tetragonal MnFe2Ni [P4/mmm] (P = 2.5 GPa) was studied in PBEsol (remark: doubtful), where its net magnetization equals 0.20 Bohr magnetons per atom.
Within r2SCAN, cubic Mn2CoGa [F-43m] (+1.6% isotropic strain within the (111) plane) is found to have a net magnetization of 2.00 Bohr magnetons per atom. As measured, unstrained Mn2CoGa (F-43m) has a saturation moment per atom of 0.505 μB (polycrystal, SQUID magnetometry at 5 K in 5 T).
tetragonal RuAgO4 [I-4] was studied in PBEsol, where its net magnetization equals 0.09 Bohr magnetons per atom.
tetragonal NiCo2GeSi2 [P4mm] was studied in LDA, where its net magnetization equals 0.00 Bohr magnetons per atom.
hexagonal VCuNi [P-6m2] (at the lattice parameters of VPtNi) was studied in r2SCAN (remark: doubtful), where its net magnetization equals 0.10 Bohr magnetons per atom.
Within PBEsol, orthorhombic FeCoGe4 [Cmmm] is found to have a net magnetization of 0.05 Bohr magnetons per atom.
Within HSE06, Fe2Zn2OSe3 [C222] is found to have a net magnetization of 0.00 Bohr magnetons per atom.
cubic KBaV2O6 [Fm-3m] (at the lattice parameters of KBaTa2O6) was studied in r2SCAN, where its net magnetization equals 0.10 Bohr magnetons per atom.